Simulation summary

Q: What does Stillinger-Weber (force field) give for Cd5ZnS4Te2 (P3m1)?
A: The atomic volume is 26.5 Å^3/atom.

Task: estimate the DFT (LDA) result for stannite-type CdCu2GeTe4.
Answer: atomic volume 27.1 Å^3/atom

Q: What does DFT-PBEsol give for Cu3Nb2 (Immm)?
A: The atomic volume is 13.9 Å^3/atom.

Q: What does DFT-PBEsol give for Mg2Pd3Si (R-3m)?
A: The atomic volume is 15.8 Å^3/atom.

Q: What does SevenNet-l3i5 (machine-learned potential) give for Nb2TaTi (Pmmm)?
A: The atomic volume is 18.0 Å^3/atom.

Q: What does DFT-r2SCAN give for GaCd2NaSe4 (Pmn2_1)?
A: The atomic volume is 28.0 Å^3/atom.

Q: What does DFT-r2SCAN give for ordered Mg0.2Cd0.4Zn0.4O (Imm2)?
A: The atomic volume is 13.4 Å^3/atom.

Q: What does DFT-PBEsol give for ZnRbP (P-6m2)?
A: The atomic volume is 25.5 Å^3/atom.

Task: estimate the DFT-r2SCAN result for ordered Sr0.5Ca0.5La2InN (I4/mmm) (+3.6% [110] uniaxial strain).
Answer: atomic volume 27.4 Å^3/atom

Task: estimate the SevenNet-0 (machine-learned potential) result for Al3NiRh2 (P4/mmm).
Answer: atomic volume 13.1 Å^3/atom

Task: estimate the DFT-PBEsol result for ordered SnS0.25Se0.75 (R-3m) (-1.2% [1-100] uniaxial strain).
Answer: atomic volume 25.5 Å^3/atom

Task: estimate the DFT-HSE06 result for BiSr2Br (R-3m).
Answer: atomic volume 38.3 Å^3/atom

Measurements on unstrained SiC (P63mc) find a volume of 10.34 Å³/atom (diffraction).
Task: estimate the DFT-r2SCAN result for wurtzite silicon carbide (-0.8% [1-100] uniaxial strain).
Answer: atomic volume 10.3 Å^3/atom

Task: estimate the HISS result for SrYZn2Ga2 (P-3m1).
Answer: atomic volume 22.6 Å^3/atom

Q: What does DFT-PBEsol give for full-Heusler AlFeCo2 (-3.6% [001] uniaxial strain)?
A: The atomic volume is 11.0 Å^3/atom.

Q: What does DFT-HSE06 give for Au4Zn3Ca (P4/mmm)?
A: The atomic volume is 17.9 Å^3/atom.

Experiment gives Li2O (Fm-3m) a volume of 8.22 Å³/atom (diffraction).
Task: estimate the PET-OMat-S (machine-learned potential) result for anticotunnite lithium oxide.
Answer: atomic volume 7.9 Å^3/atom

Task: estimate the N12 result for V2NbSi6 (C222).
Answer: atomic volume 13.2 Å^3/atom

Task: estimate the HISS result for InHg2CuSe4 (Cm).
Answer: atomic volume 26.6 Å^3/atom

Task: estimate the PET-OMat-S (machine-learned potential) result for Ni3Ba2 (P-3m1).
Answer: atomic volume 28.5 Å^3/atom

In the lab, KAs4O6Cl (P6/mmm) shows a volume of 17.68 Å³/atom (diffraction).
Q: What does PET-OMat-S (machine-learned potential) give for lucabindiite (KAs4O6Cl)?
A: The atomic volume is 19.1 Å^3/atom.

Measurements on SnCoF6 (R-3) find a volume of 13.65 Å³/atom (diffraction).
Q: What does DFT-PBEsol give for SnCoF6 (R-3)?
A: The atomic volume is 13.6 Å^3/atom.

Task: estimate the OFR2 result for NiIn5 (P4/mmm).
Answer: atomic volume 22.0 Å^3/atom

Task: estimate the MACE-MPA-0 (machine-learned potential) result for Zn2Au2Pd (R-3m).
Answer: atomic volume 16.1 Å^3/atom